| formula | space group | system | theory | remark | result | expt. |
|---|---|---|---|---|---|---|
| Sr3Ca5 | R-3m | (11-20) surface, 4.0 Å film | DFT-r2SCAN | - | work function 2.69 eV | - |
| triclinic copper(II) tungstate | - | - | AK13 | not the ground state | largest spin moment on one atom 0.672 μB | ordered moment = 0.67 μB (for Cu) |
| MnPdNiGa | I-4m2 | - | DFT-HSE06 | - | net magnetic moment 1.21 μB/atom | - |
| orthorhombic Ge₃SiSn₄ | Pmm2 | - | DFT-HSE06 | - | density of states within about 0.4 eV of the Fermi level 0.057 states/eV per atom | - |
| tetragonal Co₈V | I4/mmm | - | DFT-r2SCAN | doubtful | density of states within about 0.4 eV of the Fermi level 0.806 states/eV per atom; spin polarisation near the Fermi level -60.01 %; largest spin moment on one atom 1.770 μB | - |
| monoclinic Ni₅Pd₂Pt₂ | C2/m | - | DFT (LDA) | - | density of states within about 0.2 eV of the Fermi level 1.735 states/eV per atom; spin polarisation near the Fermi level -59.26 %; largest spin moment on one atom 0.731 μB | - |
| Zr2PdSb3 | P-4m2 | - | DFT (LDA) | - | density of states within about 0.4 eV of the Fermi level 0.546 states/eV per atom | - |
| rhombohedral CuF₆Ni | R3̄ | - | DFT-r2SCAN | doubtful | net magnetic moment 0.12 μB/atom | - |
| tetragonal AlIr₃V₂(110) surface | P4/mmm | slab thickness = 3.9 Å | DFT-r2SCAN | - | density of states within about 0.2 eV of the Fermi level 1.037 states/eV per atom | - |
| IrMgSc₂ | - | thin film exposing the (110) face, thickness ≈ 9 Å, indices referred to the ordered cell, Co substituted for the outermost Ir | DFT-r2SCAN | - | calculated band gap 0.00 eV | - |
| Ca3Pd2As4 | C2/m | neutral As vacancy (next to 2 As and 1 Pd), 36-atom cell, from the pure elements | DFT-HSE06 | doubtful: it includes the strain energy of another functional's geometry | formation energy 0.95 eV | - |
| cubic AuH₃Ti₃ | Pm3̄n | neutral Cᵢ center, relative to the pure elements, supercell of 28 atoms | DFT-r2SCAN | - | formation energy 1.96 eV | - |
| tetragonal AuMg₂Rh | P4/mmm | Cu_{Au} center, substituted fraction x = 1/8 | DFT-r2SCAN | - | density of states within about 0.4 eV of the Fermi level 0.279 states/eV per atom | - |
| SrSc2FeO6 | R-3 | Ru substituting for Fe, 1 in 4 | DFT-r2SCAN | - | lattice constant a 5.651 Å; lattice constant c 14.17 Å; mean distance from the doped site to its 6 nearest neighbours 1.958 Å; change in volume per atom 1.719 % | - |
| tetragonal Cu₃NiPt₂ | I4₁/amd | - | optPBE-vdW | doubtful: it includes the strain energy of another functional's geometry | formation energy -0.08 eV/atom | - |
| cubic CrIr₇ | Fm3̄m | - | PBEsol+DMFT | - | largest lasting moment of a d shell in the paramagnet 1.435 μB; largest instantaneous moment of a d shell 2.491 μB | - |
| rhombohedral Ir₂RuY₄(101̄1) surface | R3̄m | slab thickness = 8.1 Å | BLYP | - | work function 1.78 eV | - |
| triclinic Ge₅S₂SeTe₂ | P1 | - | DFT-PBEsol | - | lattice constant a 3.955 Å; lattice constant b 4.135 Å; lattice constant c 14.53 Å | - |
| monoclinic GeSeSnTe | Cm | - | DFT-PBEsol | doubtful: the result may have an error that comes from the set-up or the analysis | calculated band gap 0.21 eV | - |
| titanite-type CaGe2O5 | C2/c | Ir substituting for Ca, 1 in 4 | GW (G0W0 from r²SCAN) | - | calculated widest gap near the Fermi level 2.749 eV; calculated gap between filled and empty levels 2.749 eV | - |
| tetragonal MgScY₂ | P4mm | neutral Mg_{Sc} center, relative to the pure elements, supercell of 32 atoms | DFT-PBEsol | - | formation energy -0.06 eV | - |
| La2Pd2Zn | C2/m | - | HSE12 | - | calculated band gap 0.00 eV | - |
| Au4Si | I-42m | (110) surface, 8.0 Å film | DFT-r2SCAN | - | density of states within about 0.2 eV of the Fermi level 0.163 states/eV per atom | - |
| rhombohedral As₅GaIn₄ | R3m | - | DFT-r2SCAN | - | formation energy -0.39 eV/atom | - |
| rutile stannic oxide | P4₂/mnm | Mg_{Sn} center, substituted fraction x = 1/8 | DFT-r2SCAN | - | net spin moment of the cell 2 μB; largest spin moment on one atom 0.245 μB | - |
| orthorhombic CdMgSSe | Pmn2₁ | - | DFT-HSE06 | - | calculated band gap 2.40 eV | - |
| In2TeSe | R-3m | neutral Se-on-Te antisite, 28-atom cell, from the pure elements | DFT-HSE06 | doubtful: it includes the strain energy of another functional's geometry | formation energy -0.21 eV | - |
| tetragonal FeTi₂V | P4/mmm | - | HISS | - | density of states within about 0.4 eV of the Fermi level 0.514 states/eV per atom | - |
| rhombohedral Ag₂Al₂Cu | R3̄m | neutral Vac_{Al} center, periodic cell with 35 atoms | DFT-r2SCAN | - | density of states within about 0.4 eV of the Fermi level 0.303 states/eV per atom | - |
| rhombohedral Ga₂Rh₃S₂ | R3̄m | - | rev-vdW-DF2 | - | formation energy -0.55 eV/atom | - |
| SmVO₄ (samarium orthovanadate) | - | thin film exposing the (101) face, ~9 Å thick, outermost O replaced by S | DFT-PBEsol | - | density of states within about 0.2 eV of the Fermi level 1.131 states/eV per atom; spin polarisation near the Fermi level 100 %; largest spin moment on one atom 4.964 μB | - |
| triclinic AsBi₂Ni₄P₃Sb₂ | P1 | - | MS-PBEl | - | density of states within about 0.4 eV of the Fermi level 0.378 states/eV per atom | - |